Calculated properties

intermetallic NiHgZn2 (P4/mmm) | PET-OMat-S (machine-learned potential) | modulus of rigidity (Hill average): 11.60 GPa | Young's modulus (Voigt–Reuss–Hill average): 32.63 GPa | elastic constant C11: 96.08 GPa | elastic constant C12: 56.43 GPa | elastic constant C13: 43.22 GPa | elastic constant C33: 64.19 GPa
Ge5S2Se2Te (R-3m) | PBEsol | unit-cell parameter a: 3.924 Å | c-axis length: 47.87 Å | calculated density: 5.564 g/cc | avg. NN distance rNN: 2.751 Å
intermetallic WMo2 (Fmmm), +4.5% strain along the [001] axis, no transverse cell relaxation | PBEsol | electronic density of states near the Fermi level (within about 0.2 eV): 0.591 states/eV per atom | average vF: 7.050 10⁵ m/s | σ (uniaxial, tension positive): 18.26 GPa
antiperovskite Fe3GaN (Pm-3m) | PET-OMat-S (machine-learned potential) | frequency of the lowest Γ-point optical mode (negative values denote imaginary frequencies): 141.3 cm^-1
ordered Na0.5Li0.5S (P63/mmc) | PBEsol (remark: without LO-TO splitting) | maximum zone-center phonon frequency (no LO-TO splitting): 481 cm^-1
WTiCGe (R3m), lattice fixed to that of WTiCSi | PBE | electronic density of states near the Fermi level (within about 0.2 eV): 0.633 states/eV per atom | average vF: 4.392 10⁵ m/s
ordered Zr0.25Ti0.75O2 (C222), under uniaxial strain of +1.5% in the [010] direction | r2SCAN+rVV10 | electron band mass: 0.72 m_0
nickel boride Ni2B (I4/mcm) | LDA | electronic density of states near the Fermi level (within about 0.2 eV): 0.600 states/eV per atom
Li2CaSiO4 (I-42m), under an applied pressure of 2.5 GPa | PBEsol | dilatation ΔV/V: -2.504 %
intermetallic SrIr2 (Fd-3m), under uniaxial strain of -3.6% in the [111] direction | PET-OMat-S (machine-learned potential) | average volume per atom: 19.2 Å3/atom
PbHgSSe (R3m) | PBEsol | orientationally averaged effective hole mass (harmonic average): 0.517 m_0
MoSSe, two-dimensional crystal | PBEsol (remark: doubtful) | ionization potential: 5.98 eV
niobium tin platinum sulfide NbSnPtS6 (Cm) | PBE+D3(BJ) | average volume per atom: 19.9 Å3/atom
SiSn (Imm2), +2.4% biaxial strain in the (001) plane | PW91 | average volume per atom: 29.1 Å3/atom
Sc3In2GaN6 (C2/m) | PBE | orientationally averaged effective hole mass (harmonic average): 0.590 m_0
Rb2CuBiCl6 (P4/mmm) | PET-MAD-S 1.6 (machine-learned potential) | formation energy per atom: -1.44 eV per atom
gallium niobium carbide GaNbC2 (P63mc), under biaxial strain of +1.5% in the (11-20) plane | PBEsol | frequency of the lowest Γ-point optical mode (negative values denote imaginary frequencies): 79.77 cm^-1
strontium zirconium lead oxide Sr2ZrPbO6 (P4/m) | MACE-MPA-0 (machine-learned potential) | elastic constant C44: 69.60 GPa | VRH Poisson's ratio: 0.270 | aggregate compressional wave velocity VP: 5.839 km s⁻¹ | speed of sound (shear waves, polycrystal): 3.279 km s⁻¹ | Debye characteristic temperature from elastic data: 441.6 K
Lu2HfSiO7 (Cm) | SevenNet-0 (machine-learned potential) | incompressibility: 120 GPa
Cu3Au-type PdCu3 | WC | electronic density of states near the Fermi level (within about 0.2 eV): 0.381 states/eV per atom
WC (F-43m) | PBEsol | elastic constant C44: 17.35 GPa | VRH Poisson's ratio: 0.455 | aggregate compressional wave velocity VP: 4.951 km s⁻¹ | speed of sound (shear waves, polycrystal): 1.418 km s⁻¹ | Debye characteristic temperature from elastic data: 206.4 K [measured: WC (P-6m2): Poisson's ratio 0.22 (298 K), longitudinal speed of sound 7.18 km/s (ceramic, 98.5% dense, sound velocity measurement), transverse speed of sound 4.3 km/s (ceramic, hot-pressed, 2.8 wt% W2C, about 1% porosity), Debye temperature 617 K (from elastic constants, per gram-atom of alloy)]
ordered Sn0.5Ge0.5 (Imm2), under uniaxial strain of +2% in the [010] direction | vdW-DF-cx | average volume per atom: 29.5 Å3/atom
Hf2SnSiO8 (I-4m2), under biaxial strain of +2% in the (001) plane | r2SCAN | unit-cell parameter a: 6.812 Å | c-axis length: 6.299 Å | calculated density: 7.178 g/cc | avg. NN distance rNN: 1.845 Å | shortest Sn–neighbor distance in the first coordination shell: 1.922 Å | longest Sn–neighbour distance in the first coordination sphere: 1.922 Å
SnPbSSe (Pm), -1.5% uniaxial strain along [010] | LDA (remark: doubtful: the k-points may have missed a band edge, or a crossing of bands) | orientationally averaged effective hole mass (harmonic average): 0.339 m_0